DFT results

1. CdHg2ZnS4(100) surface (I-42m), 14.3 Å thick film: HISS+SOC theoretical band gap Eg 1.98 eV
2. KLiO (Cmce), (001) surface, 12.8 Å film: HSEsol theoretical band gap Eg 3.25 eV
3. LaRuSn3 (I4mm): DFT (r2SCAN) theoretical band gap Eg 0.00 eV; vs experiment: LaRuSn3 (Pr3Rh4Sn13 type, Pm-3n): band gap = 0 eV (a metal, no gap)
4. RbSnInCl6 (P312), (11-20) surface, 7.0 Å film: hybrid DFT (HSE06) theoretical band gap Eg 4.60 eV
5. RuCo4Ni2 (I4mm), (100) surface, 6.3 Å film: DFT (r2SCAN) theoretical band gap Eg 0.00 eV
6. Pb2STe (R3m), (11-20) surface, 6.4 Å film: hybrid DFT (HSE06) theoretical band gap Eg 1.73 eV
7. Mg3La3AuIn2(10-10) surface (P-62m), 6.6 Å thick film: DFT (PBEsol) theoretical band gap Eg 0.00 eV
8. Cu2CdGeSe2S2 (Fmm2): HSEsol theoretical band gap Eg 1.15 eV
9. RuPt(110) surface (P4/nmm), 3.8 Å thick film: hybrid DFT (HSE06) theoretical band gap Eg 0.00 eV
10. VNbO4 (C2/m), (110) surface, 11.0 Å film: hybrid DFT (HSE06) theoretical band gap Eg 2.74 eV
11. TiMnFeCo (F-43m), (110) surface, 8.1 Å film: DFT (r2SCAN) (remark: doubtful) theoretical band gap Eg 0.00 eV
12. Sc8RuCu2 (C2/m): hybrid DFT (HSE06) theoretical band gap Eg 0.00 eV
13. Ta2Fe3Co, (10-10) film, about 12 Å thick (on the ordered crystal's own axes): HSE03 theoretical band gap Eg 0.00 eV
14. Sc6MnAs2, slab cut parallel to the (10-10) plane, approximately 12 Å thick, indexed in the ordered unit cell, with La on the outermost Sc sites: HSE03 theoretical band gap Eg 0.00 eV
15. In4GaAs3Sb2(11-20) surface (R3m), 8.7 Å thick film: HSE12+SOC theoretical band gap Eg 1.45 eV
16. Sr2Sn2Bi, slab cut parallel to the (110) plane, approximately 9 Å thick, indexed in the unit cell of the ordered structure: DFT (PBEsol) theoretical band gap Eg 0.00 eV
17. Hf2ZrNbS8 (Pm), sheet, 2 layers: vdW-DF3-opt2 theoretical band gap Eg 0.00 eV
18. Ge2C (I-4m2), (100) surface, 5.2 Å film: DFT (r2SCAN) theoretical band gap Eg 0.00 eV
19. LaZnPS(11-20) surface (R-3m), 4.3 Å thick film: HISS theoretical band gap Eg 2.73 eV
20. Mg2Pd3Zn4(100) surface (C2/m), 8.3 Å thick film: DFT (PBEsol) theoretical band gap Eg 0.00 eV
21. tetragonal LaVO4 (I41/amd): TASK theoretical band gap Eg 4.04 eV; vs experiment: LaVO4 (monoclinic monazite, P21/c): band gap = 3.4 eV (powder, 300 K, diffuse reflectance)
22. Fe2Co3Pd2 (C2/m): HISS (remark: doubtful: it relaxed to a cell whose proportions differ from the given one's by over 8%) theoretical band gap Eg 0.00 eV
23. ZrTiMnRu (F-43m): PBEsol+DMFT theoretical band gap Eg 0.00 eV
24. CaBiO2I(100) surface (I4mm), 9.9 Å thick film: DFT (r2SCAN) theoretical band gap Eg 0.89 eV